DFT results

[r²SCAN] monoclinic BMgNaO3 [C2/c]: lattice constant a = 4.994 Å, lattice constant b = 8.799 Å, lattice constant c = 5.496 Å [expt.: a = 5.013, b = 8.801, c = 5.528 Å (295 K, powder X-ray diffraction, on the paper's own axes)]
[GGA-PBEsol] TiReSi [P31m], Ag substituting for Re, 1 in 9: lattice constant a = 6.758 Å, lattice constant c = 3.229 Å, mean distance from the doped site to its 4 nearest neighbours = 2.489 Å, change in volume per atom = 0.933 %
[rVV10] trigonal Se4SnTi [P3m1], Ga_Sn center, substitution level 1/4: lattice constant a = 3.736 Å, lattice constant c = 12.15 Å, mean distance from the doped site to its 6 nearest neighbours = 2.645 Å, change in volume per atom = -2.924 %
[GGA-PBEsol] 4H-GeC [P63mc], Al substituting for Ge (site 2 of 2), under -2% of biaxial strain in the (0001) plane, 1 in 16: lattice constant a = 3.157 Å, lattice constant c = 10.70 Å, mean distance from the doped site to its 4 nearest neighbours = 1.972 Å, change in volume per atom = 0.332 %
[GGA-PBEsol] GeSi3O8 [Immm], Bi substituting for Si (site 1 of 2), 1 in 9: lattice constant a = 5.601 Å, lattice constant b = 6.176 Å, lattice constant c = 6.100 Å, mean distance from the doped site to its 6 nearest neighbours = 2.100 Å, change in volume per atom = 7.280 %
[GGA-PBEsol] HfMoN2 [P-6m2]: lattice constant a = 2.975 Å, lattice constant c = 5.498 Å, density = 11.92 g/cm³, mean distance to the nearest neighbour = 2.179 Å, shortest distance between two atoms = 2.158 Å
[GGA-PBEsol] monoclinic O8Ti3Zr [Cm], N_O center (site 1 of 8), substitution level 1/24: lattice constant a = 10.57 Å, lattice constant b = 3.857 Å, lattice constant c = 7.635 Å, mean distance from the doped site to its 3 nearest neighbours = 2.006 Å, change in volume per atom = 0.299 %
[GGA-PBEsol] Mo3CrN4 [P-3m1]: lattice constant a = 2.811 Å, lattice constant c = 10.96 Å
[r²SCAN+rVV10] CdH2O2 [P-3m1]: lattice constant a = 3.511 Å, lattice constant c = 4.551 Å, density = 5.006 g/cm³, mean distance to the nearest neighbour = 1.238 Å, mean spacing of the layers = 4.551 Å [expt.: a = 3.487, c = 4.679 Å (hexagonal), density 4790 kg/m³ (trigonal, 288 K)]
[GGA-PBEsol] Ru4CoNiAl6 [Cmmm]: lattice constant a = 4.115 Å, lattice constant b = 12.36 Å, lattice constant c = 5.987 Å
[GGA-PBE] tetragonal PbScY [I4/mmm]: lattice constant a = 4.494 Å, lattice constant c = 16.35 Å, density = 6.860 g/cm³, mean distance to the nearest neighbour = 3.145 Å, shortest distance between two atoms = 3.120 Å
[GGA-PBE] orthorhombic B4C2La [Amm2]: lattice constant a = 3.964 Å, lattice constant b = 6.003 Å, lattice constant c = 5.675 Å
[GGA-PBE] Au [Fm-3m], Mn substituting for Au, 1 in 27: lattice constant a = 4.148 Å, mean distance from the doped site to its 12 nearest neighbours = 2.896 Å, change in volume per atom = -0.572 %
[PBE+D3(BJ)] monoclinic S4SnV [C2/m]: lattice constant a = 12.50 Å, lattice constant b = 3.451 Å, lattice constant c = 6.268 Å, density = 4.217 g/cm³, mean distance to the nearest neighbour = 2.408 Å, β of the conventional cell = 119.8 °
[GGA-PBE] Al2BAs3 [P3m1], Ge substituting for As (next to 1 B), 1 in 12: lattice constant a = 3.823 Å, lattice constant c = 9.661 Å, mean distance from the doped site to its nearest neighbour = 2.062 Å, change in volume per atom = -0.114 %
[GGA-PBEsol] tetragonal tungsten disilicide, Ga_Si center, 5.56% Ga doping: lattice constant a = 3.205 Å, lattice constant c = 7.860 Å, mean distance from the doped site to its 10 nearest neighbours = 2.639 Å, change in volume per atom = 0.608 %